First-principles data

- Sr3Pd2 in R-3: r²SCAN ρ 5.09 g/cm³, energy above the lowest-energy combination of other phases -17 meV per atom, atomization energy per atom 3.25 eV/atom, N(EF) 0.39 per eV per atom
- D022 HfAl3 in I4/mmm, (101) surface: r²SCAN E_surf 1.7 J m-2
- Ca4MnF10 (calcium manganese fluoride) in I4/m, tetragonal: r²SCAN+U modulus of elasticity in shear 40 GPa, Young's modulus (Y) 105 GPa
- MgNi2O3 (magnesium nickel oxide) in Immm, orthorhombic: r²SCAN+U compression modulus 197 GPa
- PdInSb (palladium indium antimonide) in F-43m, cubic: r²SCAN+rVV10 Wulff-shape surface energy Σγ_hkl A_hkl/ΣA_hkl 0.82 J m-2, largest {hkl} Wulff area fraction 37 %, flatness of the equilibrium crystal shape 1, elongation of the equilibrium crystal shape 1, equilibrium crystal shape (ECS) sphericity Ψ 0.97, 5 nm particle formation energy -0.257 eV/atom
- Y3O4Br in Cmcm: an estimate of Ce³⁺'s light (r²SCAN+U ΔSCF and a learned potential's force constants, scaled to measurement) est. Ce(III) 5d-to-4f transition energy in emission 3.21 eV
- Zr-Rh-Au compound Zr2RhAu3 in P4mm, tetragonal, (110) surface: r²SCAN WF 4.4 eV
- La2NBr in P63/mmc, hexagonal: r²SCAN V/N 23 Å3/atom